Simulation summary

compound & symmetry & system & expt. & functional & remark & result \\
\hline
Mg2LaAg & F-43m & - & - & SevenNet-l3i5 (machine-learned potential) & - & energy of formation -0.19 eV/atom \\
Rb2PBr5 & #107 & - & - & DFT (PBEsol) & - & static permittivity 8.8 \\
IrSF & P3m1 & - & - & optB86b-vdW & - & energy of formation -0.90 eV/atom \\
Si4C3Ge & P-43m & at 1.5 GPa & - & r2SCAN meta-GGA & metallic, and in good metals electrons carry most of the heat; the lattice part leaves out scattering by electrons, so may be too high & lowest optical phonon at the zone centre (negative if imaginary) 215.1 cm⁻¹; mean lattice thermal conductivity at 300 K 72.48 W/(m K); mean lattice thermal conductivity at 300 K with a single isotope of each element 85.04 W/(m K) \\
Ca3Al2Te6 & R3 & -3% biaxial strain in the (0001) plane, other dimensions held & - & DD-RSH-CAM & - & theoretical smallest direct gap 2.124 eV \\
ordered CsMg0.5Cd0.5As0.75P0.25 & #42 & - & - & r2SCAN meta-GGA & - & energy of formation -0.68 eV/atom \\
Al2PtNi & #123 & - & - & r2SCAN meta-GGA & without LO-TO splitting & top optical phonon 344 cm-1 \\
PtBa3O4 & #139 & - & - & HISS & - & theoretical smallest direct gap 3.558 eV \\
ordered In0.5Al0.5P0.25As0.75 & #115 & - & - & r2SCAN meta-GGA & without LO-TO splitting & top optical phonon 375 cm-1 \\
AgPd3Hf2 & #99 & +0.5% axial strain in the [001] direction & - & HSEsol+SOC & - & volume 16.8 Å³/atom \\
BaN2 & I4/mmm & - & BaN2 (C2/c): volume 18.37 Å³/atom (295 K, diffraction) & DFT (PBEsol) & - & volume 17.7 Å³/atom \\
AlGa2P2Sb & #8 & - & - & DFT (PBEsol) & - & volume 22.7 Å³/atom \\
Y3CuGa2Al3 & P-62m & - & - & DFT (PBEsol) & - & elastic constant C33 152.4 GPa; elastic constant C44 89.54 GPa; Poisson's ratio (Hill average) 0.214; longitudinal speed of sound in a polycrystal 5.679 km/s; transverse speed of sound in a polycrystal 3.427 km/s; elastic Debye temperature 420.6 K \\
BeSe & #164 & - & - & rev-vdW-DF2 & - & volume 18.4 Å³/atom \\
orthorhombic BeSiN2 & - & P = 10 GPa & BeSiN2 (Pna21): a = 4.977, b = 5.747, c = 4.674 Å (diffraction, on the paper's own axes); BeSiN2 (Pna21) at ambient pressure: density 3.24 g/cm³ (298 K, X-ray) & r2SCAN meta-GGA & - & lattice constant a 4.909 Å; lattice constant b 5.664 Å; lattice constant c 4.611 Å; density 3.373 g/cm³; mean distance to the nearest neighbour 1.723 Å; shortest distance from Be to its first shell of neighbours 1.732 Å \\
TiAuAl & Immm & - & - & EAM (force field) & - & volume 18.0 Å³/atom \\
Al2Cd3La & #191 & - & - & r2SCAN meta-GGA & - & density 6.478 g/cm³; mean distance to the nearest neighbour 2.918 Å; lattice constant a 5.914 Å; lattice constant c 4.486 Å; mean distance from the Cd site to its 8 nearest neighbours 2.888 Å \\
WZrN2 & #174 & - & - & r2SCAN meta-GGA & - & theoretical band gap 0.00 eV \\
ordered Ge0.25Si0.75 & #160 & -0.8% isotropic strain within the (0001) plane & - & PET-OMAD-S (machine-learned potential) & - & volume 20.4 Å³/atom \\
Pb2Cu2ScCa & #164 & ε_biax = +1.5% in the (0001) plane, all other strains zero & - & DFT (PBEsol) & - & lowest optical phonon at the zone centre (negative if imaginary) 59.67 cm⁻¹ \\
LaNbO4 & I41/a & +1.6% biaxial strain in the (001) plane & unstrained LaNbO4 (C2/c): volume 13.85 Å³/atom (diffraction) & HSE06 hybrid DFT & - & volume 14.4 Å³/atom \\
V3Si5Ge & C2 & - & - & DFT-LDA & doubtful: it includes the strain energy of another functional's geometry & energy of mixing from VGe2 and VSi2 in the P6222 structure 14.55 meV/atom \\
ErMg3 & #225 & - & - & DFT (PBEsol) & - & lowest optical phonon at the zone centre (negative if imaginary) 152.8 cm⁻¹ \\
In2MgBaGe & #44 & - & - & r2SCAN meta-GGA & - & volume 27.5 Å³/atom \\